Computed values

- HfPtSi [Pnma]: DFT-PBEsol V/N 16 Å3/atom; vs experiment: volume 15.91 Å³/atom (diffraction)
- LaSi2TaO8 [I-4m2], (100) surface, 3.4 Å film: DFT-PBE ionization potential 6.7 eV